DFT results

Pb2HfSnO6 (I4/m)
functional: mBJ
computed energy gap: 3.4 eV

Sn3WO8 (P2)
functional: DFT-PBE
computed energy gap: 0.6 eV

ordered ScTa0.5Nb0.5O4 (I-4), -1% (001) biaxial strain
functional: PBE0
computed energy gap: 5.8 eV

Bi2Sb4Te9, sheet, +2% biaxial strain in its plane
functional: HSE06@PBE
computed energy gap: 0.9 eV

ordered Hg0.5Cd0.5Se (P3m1), pressurized to 1 GPa
functional: MS2
computed energy gap: 0.0 eV

Zr3CN2 (C2/m), +3% uniaxial strain along [100], other dimensions held
functional: DFT-PBE
computed energy gap: 0.0 eV

Be3CdO4 (I-42m)
functional: revPBE
computed energy gap: 3.1 eV

NaBTe2 (Amm2)
functional: DFT-PBE
computed energy gap: 0.0 eV

MgBi2TiO6 (R3)
functional: HSE03
computed energy gap: 3.6 eV

Ga3AlAs4 (I-42m), +1.5% biaxial strain in the (100) plane
functional: DFT-PBEsol
computed energy gap: 0.5 eV
lab value: Ga0.75Al0.25As (alloy, F-43m): band gap 1.81 eV (film, 300 K, direct, reflectivity)

ordered GaP0.5Sb0.5 (P-4m2), +3% (001) biaxial strain
functional: PBE+D3(BJ)
remark: doubtful: so small a gap may close between the k-points
computed energy gap: 0.0 eV

ordered In0.75Al0.25P (Pmmm)
functional: RPBE
computed energy gap: 0.0 eV
lab value: In0.75Al0.25P (alloy, P63mc): band gap 2.05 eV (nanostructure, 300 K, cathodoluminescence)